tetragonal Nd2O4Pd (space group I4/mmm)
functional: r2SCAN
ρ: 7.68 g/cm^3
electronic DOS g(E_F): 0.347 per eV per atom
measured: density = 7.654 g/cm³ (X-ray density, X-ray powder diffraction)

triclinic Cu3Nb2O8 (space group P-1), point defect Va(O)^0, oxygen-rich environment
functional: PBEsol
ΔE_f: 1.90 eV

MoB (space group I41/amd), (112) surface
functional: the study of adsorption in HSE06+D4 (starting from r2SCAN's structures)
E_ads(H) from HSE06+D4: -0.39 eV

triclinic Mn8O48SbTe8Y7 (space group P-1)
functional: r2SCAN+U
remark: the magnetic order is undecided
largest local moment: 3.37 μ_B
saturation magnetic polarisation J_s: 0.00 T
E(lowest non-FM order) − E(FM): 0.0 meV per magnetic atom

hexagonal As7C8OsTi16 (space group P-6m2)
functional: r2SCAN
computed band-gap energy: 0.00 eV

monoclinic CdCu2S3SiTe(010) (space group Cm)
functional: r2SCAN
surface energy per unit area: 0.48 J m-2

orthorhombic BiGa20La11O48(110) (space group F222)
functional: r2SCAN
surface energy per unit area: 1.77 J m-2

Sc5Se6 (space group C2/m)
functional: r2SCAN
E_f: -1.94 eV atom⁻¹

orthorhombic C4H4O3N2 (space group P212121)
functional: r2SCAN+rVV10
cell volume per atom: 9.3 Å^3/atom
measured: volume = 9.99 Å³/atom (168 K, diffraction)

tetragonal Rb2S4SnZn(301) (space group I-4)
functional: r2SCAN
surface energy per unit area: 0.35 J m-2

LiMgCuAl (space group F-43m)
functional: PBEsol
ρ: 3.48 g/cm^3
ΔE vs. competing phases: 6 meV/atom
electronic DOS g(E_F): 0.24 per eV per atom

pyrite-type osmium(IV) sulfide
functional: r2SCAN+rVV10
ρ: 9.49 g/cm^3
ΔE vs. competing phases: -528 meV/atom
cohesive energy: 5.44 eV atom⁻¹
measured: density = 9.47 g/cm³ (cubic), cohesive energy = 5.11 eV per atom (heats of formation)

orthorhombic HgO4Zn3(010) (space group Pmn21)
functional: r2SCAN
surface energy per unit area: 0.80 J m-2

cubic Se3TeZn4 (space group P-43m)
functional: r2SCAN
electronic part of the relative permittivity at the r²SCAN level: 6.80

hexagonal CdHg5Sm3(10-10) (space group P63/mcm)
functional: r2SCAN
r2SCAN E_ads(H2, molecular): -0.23 eV

AgCdAlTe3 (space group Cm)
functional: a search for surface states (r2SCAN+rVV10)
computed energy depth to which empty surface states extend into the bandgap: 0.00 eV
computed energy by which filled surface states extend into the bandgap: 0.00 eV
computed part of the energy gap E_g taken up by surface states: 0.00 eV

monoclinic AsSc3Te2 (space group C2/m)
functional: r2SCAN+rVV10
ρ: 5.46 g/cm^3
ΔE vs. competing phases: 41 meV/atom
cohesive energy: 4.91 eV atom⁻¹
electronic DOS g(E_F): 0.56 per eV per atom

monoclinic calcium metagermanate (space group C2/c)
functional: r2SCAN
high-frequency dielectric constant: 3.01
lowest optical phonon frequency at Γ: 50 cm^-1
highest zone-centre vibrational frequency including the LO shift: 915 cm^-1

trigonal Ga2Sb2Te5 (space group P-3m1)
functional: LDA
ρ: 6.82 g/cm^3
ΔE vs. competing phases: 74 meV/atom
electronic DOS g(E_F): 0.37 per eV per atom

AgZnGaS3 (space group I-42d)
functional: r2SCAN+rVV10
G: 25 GPa
tensile modulus: 67 GPa

rhombohedral tristrontium aluminate (space group R-3m)
functional: r2SCAN+rVV10
cell volume per atom: 15.2 Å^3/atom

monoclinic Al11Mg17Sn (space group Cm)
functional: r2SCAN
ρ: 2.37 g/cm^3
ΔE vs. competing phases: 28 meV/atom
cohesive energy: 2.49 eV atom⁻¹
electronic DOS g(E_F): 0.31 per eV per atom

hexagonal Cu7Si (space group P-6m2)
functional: r2SCAN+rVV10
G: 58 GPa
tensile modulus: 158 GPa

monoclinic Li4Ni3O16Sb2V3 (space group Cm)
functional: r2SCAN+U
ρ: 4.98 g/cm^3
ΔE vs. competing phases: 44 meV/atom